Computed values

Calculations on Al₉Fe₂Ba (P6/mmm) with DFT (PBE) yield a cell length a of 8.004 Å, a c lattice constant of 3.938 Å, a ρ_calc of 3.738 g/cm3, a mean NN distance of 2.537 Å, a d_min(Fe–first shell) of 2.311 Å and a longest Fe–X distance (X = first-shell neighbor) of 2.551 Å. Experimentally, it has a = 8.019, c = 3.935 Å (300 K, neutron powder diffraction) and a density of 3.64 g/cm³ (single crystal, measured density). Calculations on γ-aluminum hydride ((010)-plane biaxial strain: -3%) with HSE06@PBE yield a computed minimum vertical band gap of 4.696 eV. When unstrained AlH3 (R-3c) is measured, the optical gap is 3.72 eV (powder, UV-vis diffuse reflectance absorption edge).